{"formula": "Ni₂ZrGe₂", "sg": "I4/mmm, no. 139", "xc": "r²SCAN", "cell volume per atom [Å^3/atom]": 14.6}
{"formula": "NbPtPd₄", "sg": "Cmmm, no. 65", "xc": "r²SCAN", "cell volume per atom [Å^3/atom]": 15.3}
{"formula": "SrRh3Zn2", "sg": "P6/mmm", "xc": "PET-OMat-S (machine-learned potential)", "cell volume per atom [Å^3/atom]": 17.9}
{"formula": "WPt₂Ni₂", "sg": "C2/m, no. 12", "xc": "SevenNet-0 (machine-learned potential)", "remark": "doubtful: it relaxed to a cell whose proportions differ from the given one's by over 8%", "cell volume per atom [Å^3/atom]": 13.6}
{"formula": "Cu₅Zn₂Al", "sg": "I4/mmm, no. 139", "xc": "PBEsol", "cell volume per atom [Å^3/atom]": 12.1}
{"formula": "Sc2Ge2Te5", "sg": "Cm", "xc": "r²SCAN", "cell volume per atom [Å^3/atom]": 29.4}
{"formula": "Y₃Pd₃Si₂Ge", "sg": "P6̄2m, no. 189", "xc": "r²SCAN", "cell volume per atom [Å^3/atom]": 18.8}
{"formula": "PdCuAg₅Au", "sg": "Fmm2, no. 42", "xc": "PBEsol", "remark": "doubtful: it relaxed to a cell whose proportions differ from the given one's by over 8%", "cell volume per atom [Å^3/atom]": 15.8}
{"formula": "YScAgHg₃", "sg": "P1, no. 1", "xc": "PBEsol", "cell volume per atom [Å^3/atom]": 21.8}
{"formula": "Mg₂La₂BiSbO", "sg": "Cmcm, no. 63", "xc": "MACE-MPA-0 (machine-learned potential)", "cell volume per atom [Å^3/atom]": 24.4}
{"formula": "Sr₂ZnSbP", "sg": "Ima2, no. 46", "xc": "PBEsol", "cell volume per atom [Å^3/atom]": 27.7}
{"formula": "AgAuIn₄", "sg": "I422, no. 97", "xc": "HSE06", "cell volume per atom [Å^3/atom]": 22.5}
{"formula": "Ta5Pd", "sg": "P-1", "xc": "r2SCAN+SOC", "cell volume per atom [Å^3/atom]": 17.5}
{"formula": "Nb₇Fe₆ μ phase", "xc": "PBEsol", "cell volume per atom [Å^3/atom]": 14.1}
{"formula": "GdPdSb", "sg": "P6₃mc, no. 186", "xc": "r²SCAN", "cell volume per atom [Å^3/atom]": 22.9}
{"formula": "CdI2-type zirconium diselenide", "xc": "GFN1-xTB (tight binding)", "remark": "doubtful: it relaxed to a cell whose proportions differ from the given one's by over 8%", "cell volume per atom [Å^3/atom]": 24.4}
{"formula": "VPt₆Pd", "sg": "P4/mmm, no. 123", "xc": "HSE06", "cell volume per atom [Å^3/atom]": 14.7}
{"formula": "NbSnS4", "sg": "C2/m", "xc": "rev-vdW-DF2", "cell volume per atom [Å^3/atom]": 21.6}
{"formula": "Ti₄Rh₄AsP₃", "sg": "P4̄3m, no. 215", "xc": "PET-OMAD-S (machine-learned potential)", "cell volume per atom [Å^3/atom]": 15.6}
{"formula": "Sr₄As₃PF₄", "sg": "Cm, no. 8", "xc": "HSE06", "cell volume per atom [Å^3/atom]": 20.5}
{"formula": "CuAuAgIn₂Sn", "sg": "Pmm2, no. 25", "xc": "PET-OMAD-S (machine-learned potential)", "cell volume per atom [Å^3/atom]": 21.1}
{"formula": "ScFe₂SiC", "sg": "Cmcm, no. 63", "xc": "r²SCAN", "cell volume per atom [Å^3/atom]": 12.0}
{"formula": "Y4CSeS", "sg": "Imma", "xc": "PBEsol", "cell volume per atom [Å^3/atom]": 23.0}
{"formula": "Co₅Pt₂", "sg": "C2/m, no. 12", "xc": "PBEsol", "cell volume per atom [Å^3/atom]": 11.9}
{"formula": "Ta", "sg": "Im-3m", "xc": "r²SCAN", "cell volume per atom [Å^3/atom]": 18.1, "experiment": "volume = 18.06 Å³/atom (diffraction)"}
{"formula": "TaNb₃Se₃S₃", "sg": "Pm, no. 6", "xc": "r²SCAN", "cell volume per atom [Å^3/atom]": 19.4}
{"formula": "stibnite Sb2S3", "sg": "Pnma", "xc": "r2SCAN+D3(BJ)", "cell volume per atom [Å^3/atom]": 24.5, "experiment": "volume = 24.22 Å³/atom (128 K, diffraction)"}
{"formula": "MgB₂F₈", "sg": "C2/m, no. 12", "xc": "r2SCAN+D3(BJ)", "cell volume per atom [Å^3/atom]": 11.3}
{"formula": "Ti₄SiC₂As", "sg": "P6̄m2, no. 187", "xc": "PBEsol", "cell volume per atom [Å^3/atom]": 12.8}
{"formula": "Ca₂ZnNBi", "sg": "P4/mmm, no. 123", "xc": "r²SCAN", "cell volume per atom [Å^3/atom]": 20.7}
{"formula": "Ba₂CuSi₃", "sg": "Fmmm, no. 69", "xc": "r2SCAN+rVV10", "cell volume per atom [Å^3/atom]": 24.9}
{"formula": "Pt4NiCu4", "sg": "I4/mmm", "xc": "PBEsol", "cell volume per atom [Å^3/atom]": 13.0}